compound, symmetry, case, functional, remark, result, experiment
HfAl3Si, P42/nmc, -, r2SCAN meta-GGA, -, net spin moment 0.00 μ_B/atom, -
kappa-alumina, -, start: r²SCAN, G0W0@r²SCAN, -, minimum direct G0W0 band gap (r2SCAN starting point) 8.56 eV; r2SCAN-based G0W0 direct–fundamental gap difference 0.00 eV, "Al2O3 (sapphire, R-3c): band gap 8.86 eV (perpendicular orientation)"
cubic Laves phase YCo2, Fd-3m, -, r2SCAN meta-GGA, -, atomic volume 15.4 A^3/atom, volume 15.65 Å³/atom (diffraction)
Mg2FeGaMo2O8, Pmma, -, r²SCAN+U, -, mass density 5.28 g/cm³; E_hull (compound itself excluded from the hull) -2 meV atom⁻¹, -
CuMg2AlTe4, I-4, (101) surface, r2SCAN meta-GGA, -, specific surface energy 0.50 J/m^2, -
MnCoAl, P4mm, (203) surface, r2SCAN meta-GGA, -, specific surface energy 2.25 J/m^2, -
Fe3In2O6, P-1, start: HSE06, G0W0@HSE06, -, "G0W0 quasiparticle band gap with an HSE06 starting point 1.72 eV; minimum spin-conserving direct band gap (HSE06+G0W0) 1.77 eV; exchange splitting of the conduction band minimum from G0W0 on top of HSE06 0.00 eV; VBM spin splitting (G0W0, HSE06 starting point) 0.00 eV", -
GaNbTe3, C2, -, r²SCAN+rVV10, -, E_f -0.47 eV atom⁻¹, -
Cr3W2O15, I-4, -, HSE06 hybrid DFT, -, calculated smallest direct gap 3.53 eV; calculated electronic band gap E_g with SOC included 3.51 eV, -
Bi2Mg2O5, Pnma, no spin, r²SCAN+U+rVV10, -, atomic volume 13.4 A^3/atom, -
HfTa2N4H2, R-3m, -, DFT (PBEsol), -, shear modulus 84.3 GPa; tensile modulus 199 GPa, -
magnesium orthosilicate (Mg2SiO4), P-3m1, (11-21) surface, r2SCAN meta-GGA, perhaps lowered by a distortion, specific surface energy 1.70 J/m^2, -
strontium sulfate (SrSO4), Pbcn, -, r2SCAN meta-GGA, -, E_f -2.40 eV atom⁻¹, "SrSO4 (celestite, Pnma): formation enthalpy -345.3 kcal/mol (298 K)"
Ba4ZnScOsMoO12, Pmmn, -, r²SCAN+U+rVV10, -, E_f -2.74 eV atom⁻¹, -
Hf2Os6B, Fm-3m, -, r2SCAN meta-GGA, -, E_f -0.28 eV atom⁻¹, -
LiY, Pm-3m, -, r2SCAN meta-GGA, -, atomic volume 26.2 A^3/atom, -
Ti2RhCu2Ge2Si2, P4mm, -, r2SCAN meta-GGA, -, net spin moment 0.00 μ_B/atom, -
In5SnBi3, P-43m, (100) surface, r²SCAN+rVV10, -, workfunction 4.26 eV, -
CaFeAl2, Cmcm, "double counting: fixed, bands: pbesol, kelvin: 600", "PBEsol+DMFT at 600 K with a fixed double counting, paramagnetic", -, DMFT bandgap E_g in the PM phase 0.0 eV; mass enhancement m*/m from DFT+DMFT 2.16; DMFT Sommerfeld coefficient C_el/T per formula unit 25.9 mJ/(mol K²); largest screened local moment along one axis from paramagnetic DMFT 1.21 μB; largest instantaneous local magnetic moment along one axis from DMFT 1.98 μB, -
Co3Sn7, Im-3m, -, "PBEsol+DMFT at 600 K with a fixed double counting, paramagnetic", -, DMFT bandgap E_g in the PM phase 0.0 eV; mass enhancement m*/m from DFT+DMFT 1.21; DMFT Sommerfeld coefficient C_el/T per formula unit 13.8 mJ/(mol K²); largest instantaneous local magnetic moment along one axis from DMFT 1.38 μB; largest screened local moment along one axis from paramagnetic DMFT 0.10 μB, -
HfNbSe4, P3m1, -, r²SCAN+rVV10, the magnetic order is undecided, net spin moment 0.15 μ_B/atom, -
gallium(III) sulfide (Ga2S3), C2221, -, r²SCAN+rVV10, -, mass density 3.68 g/cm³; E_coh per atom 3.87 eV atom⁻¹, Ga2S3 (Cc): cohesive energy 3.92 eV per atom (heats of formation); Ga2S3 (β): density 3.63 g/cm³ (300 K)
Co4ZnGa3, Im-3m, (111) surface, r2SCAN meta-GGA, -, specific surface energy 1.95 J/m^2, -
Mn7W2N9, C2, (001) surface, r2SCAN meta-GGA, -, specific surface energy 1.72 J/m^2, -
Co3Si5, R-3m, -, r2SCAN meta-GGA, -, calculated band gap 0.00 eV, -
Sc3HfIrPt3BiSb3, R3m, -, r2SCAN meta-GGA, -, K_0 128 GPa, -
D022 TaPt3, -, -, r2SCAN meta-GGA, -, average energy of the filled Pt d states -3.99 eV, -
SrWBS5, P1, -, r2SCAN meta-GGA, -, atomic volume 22.1 A^3/atom, -
BaFe2GeSe6, P4212, -, r²SCAN+rVV10, -, net spin moment 0.00 μ_B/atom, -
MgInSiN3, C2221, -, r2SCAN meta-GGA, -, E_f -0.85 eV atom⁻¹, -
LaMnSbTe, P4/nmm, (201) surface, r²SCAN+rVV10, -, specific surface energy 0.76 J/m^2, -
CuHfSnO5, Cc, -, r²SCAN+rVV10, -, atomic volume 11.8 A^3/atom, -